{"formula": "monoclinic Ta₂WS₆", "sg": "No. 8", "case": "-2% equibiaxial strain in (001)", "xc": "PBE+D3(BJ)", "maximum first-shell bond length around sulfur [Å]": 2.445, "out-of-plane strain ε_⊥ for the (001) orientation [%]": 0.504}
{"formula": "trigonal PtS₂", "sg": "No. 164", "xc": "r2SCAN+rVV10", "remark": "doubtful: it relaxed to a cell whose proportions differ from the given one's by over 8%; without LO-TO splitting", "top zone-centre optical mode [cm^-1]": 344, "expt.": "PtS2 (P-3m1): highest zone-centre phonon = 343 cm⁻¹ (film, Raman)"}
{"formula": "cubic LaGeAlTiO₆", "sg": "No. 216", "xc": "DFT-PBEsol", "electron effective mass m* [m_0]": 0.43}
{"formula": "tetragonal NbAs", "sg": "No. 109", "xc": "DFT-PBEsol", "Voigt–Reuss–Hill shear modulus [GPa]": 86.77, "VRH Young's modulus [GPa]": 222.5, "elastic tensor component C11 [GPa]": 278.3, "elastic tensor component C12 [GPa]": 144.3, "elastic tensor component C13 [GPa]": 117.9, "elastic tensor component C33 [GPa]": 228.6}
{"formula": "hexagonal ordered W₀.₅Mo₀.₅SeTe", "sg": "No. 187", "case": "ε_biax = +1% in the (0001) plane, all other strains zero", "xc": "DFT (LDA)", "electron effective mass m* [m_0]": 0.47}
{"formula": "GeSb2Te4", "sg": "R3m", "case": "+3.6% shear strain between [1-100] and [11-20]", "xc": "DFT (LDA)", "total energy per atom referenced to zero strain [meV per atom]": 3.997, "τ [GPa]": 1.172}
{"formula": "hexagonal ordered Si₀.₅Sn₀.₅", "sg": "No. 186", "xc": "DFT (LDA)", "remark": "doubtful: it includes the strain energy of another functional's geometry", "heat of formation [eV/atom]": 0.2}
{"formula": "monoclinic NbW₃S₄Se₄", "sg": "No. 6", "xc": "DFT (LDA)", "mean atomic volume [Å3/atom]": 19}